formula  space group  case  experimental value  theory  remark  result
aluminum monosulfide  R3m, rhombohedral  (0001) slab  -  r2SCAN+D4  -  surface energy 0.11 J/m2
Cl$_6$Cs$_2$LiTb  Fm$\bar{3}$m, cubic  -  -  HSE06  4f levels left out  calculated band gap 6.37 eV
Cd$_2$InLiTe$_4$  I$\bar{4}$2m, tetragonal  -  -  r2SCAN+rVV10  -  net moment 0.00 μB/atom
Ca14CdZnO16  P4/mmm  -  -  HSE06  -  calculated band gap with spin-orbit coupling 4.46 eV; density 3.83 g/cm³; energy above competing phases 25 meV/atom
zinc phosphorus trisulfide  R$\bar{3}$, rhombohedral  (0001) slab  -  r2SCAN+rVV10  -  surface energy 0.14 J/m2
AgP15  P-1  W on P's site  -  the study of a defect (r2SCAN+rVV10, against HSE06's band edges)  -  defect's formation energy in mid-gap, under the growth that favours it 4.35 eV
Cd$_3$Cu$_{10}$S$_{20}$Sn$_5$Zn$_2$  C2, monoclinic  -  -  r2SCAN  -  volume 20.6 Å³/atom
tetradymite-type Hf2PTe2  R-3m  (0001) surface  -  r2SCAN+D4  -  surface energy 0.13 J/m2
CoHf7Zr8O32  I-42m  -  -  r2SCAN  -  energy of formation -3.54 eV/atom
Ta$_3$W$_{13}$  Amm2, orthorhombic  -  -  r2SCAN  -  volume 16.2 Å³/atom
MgPd$_{12}$Zr$_3$  P4/mmm, tetragonal  -  -  r2SCAN  -  bulk modulus 171 GPa
C$_4$FeY$_2$  Ibam, orthorhombic  -  -  r2SCAN  -  energy of formation -0.35 eV/atom
EuIrIn2  Cmcm  -  -  r2SCAN  -  density 10.35 g/cm³; energy above competing phases -29 meV/atom; cohesive energy 4.11 eV/atom; states at Fermi level 0.69 per eV per atom
LaCuOS  P4/nmm  -  band gap 3.1 eV (298 K), band gap 3.14 eV (tetragonal layered LaCuOS-type, powder, optical absorption edge)  HSE06  -  calculated least direct gap 2.89 eV; calculated band gap with spin-orbit coupling 2.89 eV
Hf$_2$InN$_3$Sc$_2$  P6$_3$/mmc, hexagonal  -  -  r2SCAN  -  volume 14.2 Å³/atom
Hf$_7$N  R$\bar{3}$, rhombohedral  (0001) slab  -  r2SCAN  -  surface energy 1.92 J/m2
Ca$_2$Pt$_4$Zn$_3$  Cmce, orthorhombic  (001) slab  -  r2SCAN  -  surface energy 1.34 J/m2
double perovskite Ba$_2$CaO$_6$Te  -  -  -  r2SCAN  -  energy of formation -2.65 eV/atom
In$_5$Se$_8$  F$\bar{4}$3m, cubic  NM calculation  -  r2SCAN+rVV10  -  volume 26.7 Å³/atom
Ag$_2$CdGa$_2$S$_8$Zn$_3$  P1, triclinic  -  -  HSE06  -  energy of formation -0.78 eV/atom
Na$_4$Se$_5$U  I4/m, tetragonal  -  -  r2SCAN  -  energy of formation -1.31 eV/atom
HfNb$_2$Re  Fm$\bar{3}$m, cubic  -  -  r2SCAN  -  net moment 0.00 μB/atom
GeHfNi$_2$  Fm$\bar{3}$m, cubic  -  -  r2SCAN  -  volume 13.6 Å³/atom
potassium aluminate  I$\bar{4}$2d, tetragonal  -  -  r2SCAN+rVV10  -  shear modulus 36 GPa; Young's modulus 93 GPa